{"compound": "spinel Mn ferrite", "method": "BLYP", "Mn spin moment [μ_B]": 3.09, "Fe spin moment [μ_B]": 3.60, "experiment": "ordered moment 4.6 μB (spinel, for Mn, 4.2 K, tetrahedral A-site average, about 81% Mn, rest Fe, neutron diffraction), ordered moment 3.78 μB (spinel, for Fe, 300 K, octahedral B-site average, about 90% Fe, rest Mn, neutron diffraction)"}
{"compound": "2-MnP4", "space_group": "P-1", "method": "r²SCAN+D4", "Mn spin moment [μ_B]": 0.00}
{"compound": "rutile-type manganese difluoride", "method": "vdW-DF2", "Mn spin moment [μ_B]": 4.18, "experiment": "ordered moment 5.04 μB (for Mn, the spin part alone, by magnetic x-ray diffraction)"}
{"compound": "alpha-manganese molybdate", "method": "HSEsol", "Mn spin moment [μ_B]": 4.14}
{"compound": "hexagonal MnPtGa", "space_group": "#194", "method": "PBE+D3", "Mn spin moment [μ_B]": 3.46}
{"compound": "C1b MnNiSb", "method": "PBE+D3", "Mn spin moment [μ_B]": 3.56, "Ni spin moment [μ_B]": 0.31, "experiment": "ordered moment 3.85 μB (for Mn, XMCD sum rules), ordered moment 0.19 μB (for Ni, 15 K, polarized neutron scattering)"}
{"compound": "Mn₃Ta₂O₈", "space_group": "#88", "method": "BLYP", "Mn spin moment [μ_B]": 4.09}
{"compound": "NaMnF3", "space_group": "Pnma", "method": "rVV10", "Mn spin moment [μ_B]": 4.12}
{"compound": "tetragonal dimanganese antimonide", "method": "optB88-vdW", "Mn spin moment [μ_B]": 3.31, "experiment": "ordered moment 3.9 μB (for Mn, site II, neutron diffraction)"}
{"compound": "CuAu-I-type platinum manganese", "method": "OFR2", "Mn spin moment [μ_B]": 3.75, "experiment": "ordered moment 4.3 μB (for Mn, neutron diffraction)"}
{"compound": "Cs2KMnF6", "space_group": "Fm-3m", "method": "AM05", "Mn spin moment [μ_B]": 3.15}
{"compound": "pyrite-type manganese disulfide", "method": "PBE+U", "Mn spin moment [μ_B]": 4.45, "experiment": "ordered moment 5 μB (pyrite, for Mn)"}
{"compound": "AlB2-type manganese diboride", "space_group": "#191", "method": "optB88-vdW", "Mn spin moment [μ_B]": 2.26, "experiment": "ordered moment 2.6 μB (for Mn, 77 K)"}
{"compound": "L12 Mn₃Ir", "method": "vdW-DF3-opt2", "Mn spin moment [μ_B]": 2.46, "experiment": "ordered moment 2.6 μB (L12 (AuCu3 type), for Mn)"}
{"compound": "beta-MnS", "space_group": "F-43m", "method": "r²SCAN+rVV10", "Mn spin moment [μ_B]": 4.09, "experiment": "ordered moment 5 μB (β, zinc blende, for Mn)"}
{"compound": "manganese dibromide", "space_group": "#164", "method": "r²SCAN+D3", "remark": "D3 may have made this false", "Mn spin moment [μ_B]": 4.49, "experiment": "ordered moment 5 μB (trigonal, for Mn, 1.35 K)"}
{"compound": "BaMn₂Sb₂", "space_group": "#139", "method": "vdW-DF-cx", "Mn spin moment [μ_B]": 3.60, "experiment": "ordered moment 3.83 μB (tetragonal ThCr2Si2-type, single crystal, for Mn, 6 K, single-crystal neutron diffraction)"}
{"compound": "CaMn₂O₄", "space_group": "#57", "method": "BEEF-vdW", "Mn spin moment [μ_B]": 3.12, "experiment": "ordered moment 3.6 μB (orthorhombic, for Mn, 4.2 K)"}
{"compound": "La₄Cu₆MnS₁₀", "space_group": "#2", "system": "on the r2SCAN structure", "method": "PBEsol with its own U and V", "Mn spin moment [μ_B]": 4.47}
{"compound": "TbMnO3", "space_group": "Pnma", "method": "DFT (LDA)", "remark": "4f moments left out", "Mn spin moment [μ_B]": 2.77, "experiment": "ordered moment 3.9 μB (single crystal, for Mn, 15 K, neutron diffraction)"}
{"compound": "scacchite (MnCl2)", "space_group": "R-3m", "method": "SCAN", "Mn spin moment [μ_B]": 4.44}
{"compound": "manganese distannide", "space_group": "#140", "method": "PBE+D3", "Mn spin moment [μ_B]": 2.36, "experiment": "ordered moment 2.33 μB (for Mn)"}
{"compound": "MnB4", "space_group": "P21/c", "method": "revTPSS", "Mn spin moment [μ_B]": 0.00}
{"compound": "Mn3Al2Si3O12", "space_group": "Ia-3d", "method": "r²SCAN+U", "Mn spin moment [μ_B]": 4.36}
{"compound": "braunite Mn₇SiO₁₂", "method": "vdW-DF3-opt2", "Mn spin moment [μ_B]": 3.85}
{"compound": "Cu₂MnIn", "space_group": "#225", "method": "MS2", "Mn spin moment [μ_B]": 3.84}
{"compound": "full-Heusler Mn₂VGa", "method": "DFT (r2SCAN)", "Mn spin moment [μ_B]": 3.39, "V spin moment [μ_B]": 2.03, "experiment": "ordered moment 1.28 μB (for Mn, with roughly 8% anti-site disorder, at 6 K, by neutron diffraction), ordered moment 0.71 μB (for V, 295 K, neutron diffraction at room temperature)"}
{"compound": "pyrophanite (manganese(II) titanate)", "space_group": "#148", "method": "r²SCAN0", "Mn spin moment [μ_B]": 4.21, "experiment": "ordered moment 4.6 μB (for Mn, neutron diffraction)"}
{"compound": "full-Heusler Co₂MnGe", "method": "DFT (PBE)", "Mn spin moment [μ_B]": 2.97, "experiment": "ordered moment 3.61 μB (for Mn, spin moment, neutron scattering)"}
{"compound": "chalcopyrite manganese germanium diphosphide", "method": "DFT (PBEsol)", "Mn spin moment [μ_B]": 3.14}
{"compound": "D03 trimanganese silicide", "method": "rev-vdW-DF2", "Mn spin moment [μ_B]": 2.04, "experiment": "ordered moment 0.19 μB (DO3, for Mn, A,C site)"}
{"compound": "MnGa₄", "space_group": "#229", "method": "DFT (PBE)", "Mn spin moment [μ_B]": 1.19, "experiment": "ordered moment 0.8 μB (cubic PtHg4 type, for Mn, 1.5 K, neutron powder diffraction)"}